PET-OMat-S (machine-learned potential) predicts that rhombohedral Zn5CdMg2S8 in No. 160 has a softest optical mode frequency at q = 0 (negative if unstable) of 27.11 cm⁻¹. MACE-MPA-0 (machine-learned potential) gives trigonal Al3CuPt4 in No. 156 a bulk modulus K of 167 GPa. GGA-PBE predicts that AuAgZn2 in Fm-3m (+2.4% biaxial strain in the (001) plane, other dimensions held) (remark: without LO-TO splitting) has a highest Γ-point phonon frequency of 144 cm⁻¹. PBE+D3(BJ) predicts that TaSnSe4 in P2/m (+4.5% uniaxial strain along [001], other dimensions held) has a density of states at the Fermi level of 0.519 states/eV per atom, a strain energy per atom of 15.07 meV/atom and an applied uniaxial stress (σ > 0 for tension) of 4.164 GPa. GGA-PBEsol predicts that an ultrathin sheet of PbZrS2Se2 has a calculated Eg of 0.00 eV. GGA-PBE predicts that trigonal ZnCd2SeTe2 in No. 156 has an effective mass of electrons of 0.06 m0. HSE06@PBE predicts that trigonal Al2Y3BN6 in No. 156 has a calculated smallest valence-to-conduction band gap at the same k-point of 2.961 eV. rev-vdW-DF2 gives trigonal ReWSTe3 in No. 156 an atomic volume of 23.5 A^3/atom. HSE06@PBE predicts that monoclinic ZnN4H8Br2 in No. 12 (+2% biaxial strain in the (001) plane, other dimensions held) has a calculated Eg of 5.56 eV. MACE-MPA-0 (machine-learned potential) gives monoclinic Ta2ScLuO8 in No. 3 a bulk modulus K of 159 GPa. GGA-PBEsol gives anatase titanium dioxide (+1.5% biaxial strain in the (001) plane) a cell length a of 3.829 Å, a c of 9.349 Å, a mass density of 3.870 g cm⁻³, an average distance from each atom to its closest neighbor of 1.950 Å, a smallest first-neighbour distance of oxygen of 1.950 Å and a longest center-to-vertex distance in the O coordination polyhedron of 1.967 Å. In experiments on unstrained TiO2 (anatase, I41/amd), a = 3.782, c = 9.502 Å and the density is 3.87 g/cm³ (specific gravity). GGA-PBEsol gives zincblende cadmium sulfide in No. 216 (+1.5% biaxial strain in the (110) plane, other dimensions held) an effective mass of electrons of 0.11 m0. In the lab, unstrained CdS (phase not stated) shows an electron mass of 0.2 m_e (isotropic). GGA-PBEsol gives cubic niobium phosphide (NbP) in No. 225 a formation energy of -0.69 eV per atom. GGA-PBEsol gives tetragonal TlPd5Se in No. 123 (remark: without LO-TO splitting) a highest Γ-point phonon frequency of 211 cm⁻¹. GGA-PBEsol gives tetragonal GeSn4S5 in No. 139 a formation energy of -0.40 eV per atom. LDA gives tetragonal MnIr in No. 123 (-3% uniaxial strain along [110]) an atomic volume of 12.1 A^3/atom. Experiment gives unstrained MnIr (P4/mmm) a volume of 13.53 Å³/atom (diffraction). PBE+U gives Li2FeS3 in C2/m a N(E) within ~0.4 eV of EF of 0.295 states/eV per atom, a spin polarization ratio near the Fermi energy of 93.47 % and a highest spin magnetic moment among all atomic sites of 3.554 μ_B. GGA-PBEsol predicts that BaSrTi2O6 in P4mm (remark: doubtful) has a hole effective mass mh* harmonically averaged over directions of 1.138 m0. GGA-PBE gives hexagonal GaTi2 in No. 194 (+1% uniaxial strain along [11-20]) a N(E) within ~0.2 eV of EF of 1.213 states/eV per atom, a strain energy per atom of 0.787 meV/atom and an applied uniaxial stress (σ > 0 for tension) of 1.597 GPa. LDA predicts that hexagonal cupric oxide (CuO) in No. 186 (remark: doubtful: it includes the strain energy of another functional's geometry) has a total energy with respect to the P4/nmm structure of -30.99 meV/atom. r²SCAN gives Hf2ZrSnO8 in P1 (+1.6% uniaxial strain along [001]) (remark: doubtful) a hole effective mass mh* harmonically averaged over directions of 2.241 m0. r²SCAN predicts that cubic rubidium aluminate (RbAlO2) in No. 227 has an atomic volume of 16.1 A^3/atom. Experimentally, it has a volume of 15.47 Å³/atom (diffraction). HSE06 gives monoclinic In4BrClI2 in No. 8 (at 0.5 GPa) a calculated smallest valence-to-conduction band gap at the same k-point of 1.336 eV. PBE+D3(BJ) gives hexagonal GaInSSe in No. 187 a cell length a of 3.802 Å, a c of 15.98 Å, a mass density of 4.907 g cm⁻³ and an average distance from each atom to its closest neighbor of 2.508 Å.